| compound | symmetry | case | method | result | lab value |
|---|---|---|---|---|---|
| calcium tungstate | No. 88 | - | PBE | lattice parameter along the a axis 5.296 Å; c-axis length 11.49 Å; ρ_calc 5.934 g/cm^3; mean NN distance 1.910 Å; d_min(O–first shell) 1.799 Å; longest O bond length in the first coordination shell 1.799 Å | a = 5.257, c = 11.372 Å (scheelite), density 6.12 g/cm³ (scheelite, X-ray density) |
| YFe2Si2 | I4/mmm | -1% biaxial strain in the (001) plane | PBEsol | lattice parameter along the a axis 3.880 Å; c-axis length 9.585 Å; ρ_calc 5.911 g/cm^3; mean NN distance 2.403 Å; d_min(Fe–first shell) 2.249 Å; longest Fe bond length in the first coordination shell 2.249 Å | unstrained YFe2Si2 (I4/mmm): a = 3.91, c = 9.92 Å (powder) |
| platinum disulfide | No. 164 | - | PBE+D3(BJ) | lattice parameter along the a axis 3.579 Å; c-axis length 4.674 Å; ρ_calc 8.302 g/cm^3; mean NN distance 2.392 Å; d_min(Pt–first shell) 2.392 Å; longest Pt bond length in the first coordination shell 2.392 Å | a = 3.54, c = 5.02 Å (CdI2 type (C6)), density 7.66 g/cm³ (298 K) |
| Fe₃Mn₃Sn₂ | No. 187 | ε_biax = -3% in the (0001) plane | PBE | lattice parameter along the a axis 5.314 Å; c-axis length 4.352 Å; ρ_calc 8.892 g/cm^3; mean NN distance 2.494 Å; d_min(Sn–first shell) 2.659 Å; longest Sn bond length in the first coordination shell 2.741 Å | - |
| SeTe₃W₂ | - | 2D sheet | PBE | lattice parameter along the a axis 3.489 Å; lattice parameter b 6.038 Å; mean NN distance 2.643 Å; distance between the outermost atomic planes 3.704 Å; d_min(Se–first shell) 2.552 Å; longest Se bond length in the first coordination shell 2.565 Å | - |
| Si₂TiZr | No. 47 | pressure: 4 GPa | PBEsol | lattice parameter along the a axis 3.740 Å; lattice parameter b 3.841 Å; c-axis length 4.280 Å; ρ_calc 5.275 g/cm^3; mean NN distance 2.680 Å; d_min(Zr–first shell) 2.680 Å | - |
| As₄Mg₂SiSn | No. 82 | - | PBEsol | lattice parameter along the a axis 5.999 Å; c-axis length 11.30 Å; ρ_calc 4.045 g/cm^3; mean NN distance 2.457 Å; d_min(Mg–first shell) 2.600 Å; longest Mg bond length in the first coordination shell 2.633 Å | - |
| CuPt-ordered GaInP₂ | No. 160 | - | PBE | lattice parameter along the a axis 4.053 Å; c-axis length 19.93 Å; ρ_calc 4.331 g/cm^3; mean NN distance 2.434 Å; d_min(In–first shell) 2.525 Å; longest In bond length in the first coordination shell 2.576 Å | - |